Q: What does PET-OMat-S (machine-learned potential) give for MoRu2Cu (space group P4/mmm)?
A: The Voigt–Reuss–Hill shear modulus is 58.91 GPa, the modulus of elasticity (Hill average) is 163.4 GPa and the VRH Poisson's ratio is 0.387.

Q: What does HSE06 give for KCuS (space group Cmcm)?
A: The computed E_g is 1.62 eV.

Q: What does r2SCAN give for Zn₄O₃S (space group I-42m) (at 12 GPa)?
A: The volume is 12.4 Å³ per atom.

Q: What does HISS give for NiPt (space group Pm-3m) (remark: without LO-TO splitting)?
A: The highest optical phonon frequency at Γ is 235 cm⁻¹.

Q: What does PBEsol give for ordered Cd₀.₂₅Zn₀.₇₅Se (space group R3m) (remark: doubtful)?
A: The κ_ph ∥ c at room temperature is 5.009 W/(m K).

Q: What does PBEsol give for Al₃BAs₃Sb (space group P3m1)?
A: The enthalpy of formation is -0.02 eV per atom.

Q: What does HSE06 give for ZnGaAlS2O2 (space group C2) (+2% biaxial strain in the (001) plane)?
A: The computed E_g is 2.48 eV.

Task: estimate the GFN1-xTB (tight binding) result for Ti6O (space group P-31m) (+1% uniaxial strain along [11-20]).
Answer: volume 15.9 Å³ per atom
As measured, unstrained Ti6O (P-31m) has a volume of 15.43 Å³/atom (diffraction).